We ran DFT (r2SCAN) on WPt2 [I4/mmm] and found that its density is 20.44 g/cm³, its mean distance to the nearest neighbour is 2.739 Å, its lattice constant a is 3.360 Å, its lattice constant c is 8.261 Å and its mean distance from the W site to its 10 nearest neighbours is 2.746 Å.
When Ti2WMoC4 [P2/m] is calculated with r2SCAN-L, the calculated band gap is 0.00 eV.
We ran hybrid DFT (HSE06) on Ga2Se2Te [I41md] and found that its volume is 29.5 Å³ per atom. Measurements on Ga2Se2Te (I41md) find a volume of 28.26 Å³/atom (diffraction).
We ran SevenNet-0 (machine-learned potential) on CuZnSr$_2$O$_4$ [Amm2, no. 38] and found that its volume is 14.1 Å³ per atom.
We ran AM05 on ordered LiSrBr$_{0.5}$Cl$_{2.5}$ [P1, no. 1] (remark: doubtful) and found that its hole mass (harmonic mean over directions) is 1.944 m_e.
We ran DFT (PBEsol) on RuTi$_5$ [Cmmm, no. 65] (remark: without LO-TO splitting) and found that its highest zone-center phonon frequency is 270 cm⁻¹.
When Co$_2$WTa$_3$ [Fmm2, no. 42] (-0.75% isotropic strain within the (001) plane) is calculated with MACE-MPA-0 (machine-learned potential), the energy relative to the unstrained cell is 1.614 meV/atom and the mean in-plane stress, positive in tension is -2.288 GPa.
We ran DFT (r2SCAN) on marcasite-type FeSe$_2$ [Pnnm, no. 58] (+3% isotropic strain within the (010) plane) and found that its lowest optical phonon at the zone centre (negative if imaginary) is 147.9 cm⁻¹, its mean lattice thermal conductivity at 300 K is 17.31 W/(m K) and its mean lattice thermal conductivity at 300 K with a single isotope of each element is 19.98 W/(m K). Measurements on unstrained FeSe2 (Pnnm) find a thermal conductivity of 7.96 W/(m K) (polycrystal, 99.7% dense, 300 K, less the electrons' part, laser flash).
When Na$_2$SCl$_4$IBr [I4, no. 79] is calculated with DFT-LDA, the calculated band gap is 1.69 eV.
We ran SOGGA on IrTi$_4$ [I4/m, no. 87] and found that its volume is 15.4 Å³ per atom.
We ran hybrid DFT (HSE06) on KLiO [F-43m] and found that its mean electron effective mass is 0.47 electron masses.
When Pt3Ga [Pm-3m] (on the lattice of Pt3Pb) is calculated with DFT (r2SCAN), the density of states within about 0.2 eV of the Fermi level is 0.807 states/eV per atom and the mean Fermi velocity is 3.202 10⁵ m/s.
We ran SevenNet-0 (machine-learned potential) on Ga$_3$IrLa [I4mm, no. 107] and found that its lowest optical phonon at the zone centre (negative if imaginary) is 52.87 cm⁻¹.
When V$_2$MoN [C2/m, no. 12] is calculated with DFT (r2SCAN), the electron-phonon coupling constant λ is 0.669 and the electrons' mean free path at 300 K is 3.366 nm.
When Ba3P2O2S6 [P-3m1] is calculated with DFT (PBEsol), the volume is 23.6 Å³ per atom.
When CoNiO3 [R-3] is calculated with DFT (PBEsol), the density of states within about 0.2 eV of the Fermi level is 0.428 states/eV per atom, the spin polarisation near the Fermi level is 82.21 % and the largest spin moment on one atom is 0.786 μB.